DFT results

tetragonal ZrTiNb4Cd2 (space group #115), 1 + 1 superlattice by r2SCAN → E_form 0.10 eV/atom
SiGeS4 (space group P-3m1), 2 + 2 superlattice by r2SCAN+D3(BJ) → E_form -0.54 eV/atom
1T-titanium(IV) sulfide by LDA → density of states within about 0.4 eV of the Fermi energy 0.265 states/eV per atom
beta-CuCNS (space group #186) by MACE-MPA-0 (machine-learned potential) → atomic volume 17.9 Å³ per atom [experimental value: CuCNS (Pbca): volume = 16.53 Å³/atom (diffraction)]
cubic AsTe (space group #225) by RPA@PBEsol (remark: doubtful: it includes the strain energy of another functional's geometry) → E_form 0.14 eV/atom
hexagonal SrMg3Ag2 (space group #191) by WC → density of states within about 0.4 eV of the Fermi energy 0.525 states/eV per atom
orthorhombic BaLiAs (space group #63) by PBEsol → E_form -0.78 eV/atom
monoclinic Ta6FeRu (space group #12), 2 + 2 superlattice by PBEsol → E_form -0.12 eV/atom
triclinic RbKH2S2O6 (space group #2), 2 + 2 superlattice by HSE06 → mass density 2.643 g/cm³, mean nearest-neighbor separation 1.546 Å, cell length a 5.008 Å, cell length b 5.861 Å, c-axis length 12.48 Å, mean bond length at the K site for 8-fold coordination 3.000 Å
monoclinic Ge2HfZrO6 (space group #7), 2 + 2 superlattice by HSE06 → E_form -2.58 eV/atom
tetragonal Zr8Cu2AsP (space group #89), 1 + 1 superlattice by SCAN → density of states within about 0.4 eV of the Fermi energy 0.858 states/eV per atom
rhombohedral Hf2GaC (space group #160) by r2SCAN → calculated band gap Eg 0.00 eV
orthorhombic Nb5Mn (space group #65) by r2SCAN → atomic volume 16.7 Å³ per atom
orthorhombic TiRu3Al2 (space group #65) by r2SCAN → density of states within about 0.4 eV of the Fermi energy 0.657 states/eV per atom
orthorhombic Fe2Ni5Pd5 (space group #51), 2 + 2 superlattice by PBEsol → net magnetization 0.89 Bohr magnetons per atom
trigonal FrKAgAuTe2 (space group #164), 2 + 2 superlattice by PET-MAD-S 1.6 (machine-learned potential) → bulk modulus 26 GPa